Computed values

* CdF2 (P3m1): r2SCAN+D3(BJ) V/N 13 Å^3/atom [experiment: CdF2 (Fm-3m): volume 13.03 Å³/atom (diffraction)]
* K<sub>2</sub>SnBrI<sub>3</sub> (#71): HSE calculated direct gap E<sub>g</sub>,dir 1.239 eV
* In2Al4N3Sb3 (P3m1): MACE-MPA-0 (machine-learned potential) (remark: doubtful: it relaxed to a cell whose proportions differ from the given one's by over 8%) formation energy from the elements -0.1 eV per atom
* PtPdAgMg (#47): PET-OMAD-S (machine-learned potential) frequency of the lowest Γ-point optical mode (negative values denote imaginary frequencies) 104.0 cm-1
* CsTlCu<sub>2</sub>Br<sub>3</sub>Cl (#1), +2.4% (001) biaxial strain: HSE calculated bandgap 3.9 eV
* rhombohedral BiFeO3 (R3c), -1.5% uniaxial strain along [0001]: MACE-MPA-0 (machine-learned potential) frequency of the lowest Γ-point optical mode (negative values denote imaginary frequencies) 83.38 cm-1
* VNbCN (#166): HSE (remark: doubtful: it includes the strain energy of another functional's geometry) formation energy from the elements -0.8 eV per atom
* Nb<sub>3</sub>VSe<sub>2</sub> (#99): r2SCAN+rVV10 electronic density of states near the Fermi level (within about 0.4 eV) 0.569 states/eV per atom
* Mg<sub>4</sub>HgSTe<sub>4</sub> (#160): PET-OMAD-S (machine-learned potential) formation energy from the elements -0.8 eV per atom
* NbAl (#65): WC+SOC electronic density of states near the Fermi level (within about 0.2 eV) 0.461 states/eV per atom, mean Fermi speed 5.471 10⁵ m/s
* Fr2PdPtH4 (Amm2): PBEsol+SOC electronic density of states near the Fermi level (within about 0.4 eV) 0.079 states/eV per atom
* Zr<sub>2</sub>CO (#166): SevenNet-0 (machine-learned potential) (remark: without LO-TO splitting) ω<sub>max</sub>(Γ) 451 cm-1
* Y<sub>2</sub>NBr<sub>3</sub> (#12): HSE directional harmonic mean hole mass ⟨1/m<sub>h</sub>*⟩⁻¹ 2.875 m₀
* ZrTiNbN<sub>3</sub> (#149): HSE calculated bandgap 0.0 eV
* CdHg<sub>4</sub>SeTe<sub>4</sub> (#160), +1.5% (11-20) biaxial strain: Stillinger-Weber (force field) V/N 33 Å^3/atom
* V5MoSi2 (P-4m2): PET-MAD-S 1.6 (machine-learned potential) (remark: without LO-TO splitting) ω<sub>max</sub>(Γ) 379 cm-1